HAlO2, isolated sheet by HSE06@PBE => calculated band gap 5.9 eV
In3PAs2 (space group Imm2), (010) surface, 19.2 Å film by HSE06 => calculated band gap 1.3 eV; vs experiment: bulk In3PAs2 (alloy, F-43m): band gap = 0.7 eV (0 K, transmission edge and photoluminescence)
HfPt2Se6 (space group C2/m, monoclinic), isolated sheet, number of layers: 2 by HSE06@PBE => calculated band gap 1.1 eV
TlSe-type thallium indium telluride by LDA => calculated band gap 0.0 eV; vs experiment: band gap = 0.86 eV (indirect)
hcp Cu (space group P63/mmc) by r2SCAN => calculated band gap 0.0 eV; vs experiment: Cu (Fm-3m): band gap = 0 eV (a metal, no gap)
TiSi2 (space group Immm), (010) surface, 8.5 Å film by PBEsol => calculated band gap 0.0 eV; vs experiment: bulk TiSi2 (face-centred orthorhombic, Fddd): band gap = 0 eV (a metal, no gap)
fluorite-type AuGa2, (111) surface plane, 7.0 Å slab by PBEsol+D3 => calculated band gap 0.0 eV; vs experiment: bulk AuGa2 (CaF2 type, Fm-3m): band gap = 0 eV (a metal, no gap)
TaAsP, thin (100)-oriented layer, ~12 Å thick, indexed on the ordered crystal's axes, outermost As replaced by Bi by HSE03 => calculated band gap 0.0 eV